Computed values

Within r2SCAN+rVV10, spinel Cu₂GeO₄ (I4₁/amd) is found to have a bulk modulus of 124 GPa.
Within r²SCAN, ordered HgGeAs₀.₅P₁.₅ (C2) is found to have an energy of formation of 0.00 eV/atom.
The (010) surface of AgCdGaSe₃ (Cm) was studied in r²SCAN, where its surface energy equals 0.29 J/m2.
Within r2SCAN+rVV10, the (110) surface of cubic SrZrO₃ (Pm3̄m) (remark: may be polar) is found to have a surface energy of 3.82 J/m2.
Within r²SCAN, InIrO₄ (P2₁/c) is found to have an elongation of the equilibrium shape of 1.42, a flatness of the equilibrium shape of 1.02, a share of the equilibrium shape on its main form of face of 56 %, a mean surface energy of the equilibrium shape of 1.309 J/m², a formation energy of a 5 nm particle of -1.093 eV per atom and a sphericity of the equilibrium shape of 0.88.
The (101) surface of ordered AgIn₀.₅Ga₀.₅Te₂ (I4̄) was studied in band alignment in G0W0 (on r2SCAN's bands), where its ionisation energy by G0W0 at the most stable face equals 5.86 eV and its electron affinity by G0W0 equals 4.68 eV.
The (100) surface of CaPt₃As (P4/nmm) was studied in the study of adsorption in the RPA (on RPBE's orbitals and structures), where its energy of CO on one atom less that at its best other site, in the RPA equals 0.12 eV.
Within r2SCAN+rVV10, BaAs₂S₄ (P2₁/c) is found to have a calculated band gap of 1.61 eV.
Within r2SCAN+rVV10, GeSi7 (P-43m) is found to have an energy of formation of 0.00 eV/atom.
Within G0W0 from r2SCAN, ordered MgSn₀.₅Ge₀.₅N₂ (Pmn2₁) (start: r²SCAN) is found to have a least direct gap by G0W0 from r2SCAN of 3.08 eV and an excess of the least direct gap over the band gap by G0W0 from r2SCAN of 0.00 eV.
An interstitial copper atom (Cuᵢ) in In₂Si₂O₇ (C2/m) was studied in a hydrogen-like model (on r2SCAN's band mass) (remark: a hydrogen-like estimate), where its defect's donor level, below the conduction-band bottom equals 0.07 eV.
Within r²SCAN, Bi₂WO₆ (Aea2) is found to have a volume of 13.9 Å³/atom. Experimentally, Bi2WO6 (Pca21) has a volume of 13.53 Å³/atom (296 K, diffraction).
Ba₂Ag₂Te₃ (C2/m) was studied in HSE, where its calculated least direct gap equals 2.09 eV and its calculated band gap with spin-orbit coupling equals 1.78 eV.
Within r2SCAN+rVV10, Sc₅AsSe₄ (Immm) is found to have a shear modulus of 50 GPa and a Young's modulus of 128 GPa.
Within r2SCAN+rVV10, Pb₄Bi₂S₇ (Cmcm) is found to have an energy of formation of -0.58 eV/atom.
Ba₃ZrO₅ (I4/mcm) was studied in r2SCAN+rVV10, where its density equals 5.86 g/cm³, its energy above competing phases equals 148 meV/atom and its cohesive energy equals 6.15 eV/atom.
Within the study of a defect (r2SCAN, against HSE06's band edges), a native bismuth interstitial (Biᵢ) in BaBi₂O₆ (P3̄1m) is found to have a defect's formation energy in mid-gap, under the growth that favours it of 0.30 eV and an interstitial's formation energy in mid-gap, from its element of -2.72 eV.
Within r²SCAN, the (100) surface of LaRuGe₃ (I4mm) is found to have a work function of 4.02 eV.
A neutral zinc vacancy (V_Zn) in cubic spinel ZnIn₂O₄ was studied in r²SCAN, where its change of the net moment by a vacancy equals 2 μB.
Within GGA-PBEsol, Mo₃Al₂Si₄ (C2) is found to have a density of 6.08 g/cm³, an energy above competing phases of 0 meV/atom and a states at Fermi level of 0.56 per eV per atom.
Within r2SCAN+rVV10, GeBrF (P212121) is found to have a net moment of 0.00 μB/atom.
Zr8N5 (P-4m2) was studied in r²SCAN, where its elongation of the equilibrium shape equals 1.01, its flatness of the equilibrium shape equals 1, its share of the equilibrium shape on its main form of face equals 57 %, its mean surface energy of the equilibrium shape equals 1.73 J/m² and its formation energy of a 5 nm particle equals -1.296 eV per atom.
Within r2SCAN+rVV10, PrIr₃B₂ (P6/mmm) is found to have a density of 15.02 g/cm³, an energy above competing phases of 24 meV/atom and a states at Fermi level of 0.19 per eV per atom.
ilmenite-type MnGeO₃ (R3̄) (gap: HSE06, wavelength: 589, thickness: 500) was studied in an independent-particle absorption spectrum (r2SCAN, shifted to HSE06's gap), where its calculated height of the onset of absorption above the band gap equals 0.57 eV, its refractive index at 589 nm equals 1.98 and its birefringence at 589 nm equals 0.021. As measured, MnGeO3 (orthopyroxene (enstatite type), Pbca) has a refractive index of 1.834 (single crystal, at 589 nm, greatest principal value).
face-centered cubic Au was studied in GGA-PBEsol, where its energy of formation equals 0.00 eV/atom.
Within r²SCAN, L-SbOF is found to have a density of 4.85 g/cm³, an energy above competing phases of 25 meV/atom and a cohesive energy of 3.97 eV/atom.
ordered ZnSe₀.₇₅S₀.₂₅ (R3m) was studied in HSE, where its calculated band gap equals 2.53 eV.
Within r²SCAN, SmMnSi (P4/nmm) is found to have a density of 6.38 g/cm³, an energy above competing phases of -56 meV/atom and a states at Fermi level of 0.27 per eV per atom.
Within HSE, Y2MoO6 (C2/c) is found to have a net moment of 0.00 μB/atom.
Within r²SCAN, the (101) surface of Mg₂Pt (I4/mcm) is found to have a work function of 3.89 eV.
An interstitial hydrogen atom (Hᵢ) in NiSi₆₄ (R3̄m) was studied in r²SCAN, where its binding energy of one added H atom equals -0.98 eV, its volume that one added H atom takes up equals 3.1 Å³ and its change of the cell's net moment with one H atom added equals 1 μB.
Ba₂TiS₄ (Pnma) was studied in G0W0 with spin-orbit coupling, where its calculated band gap equals 3.55 eV.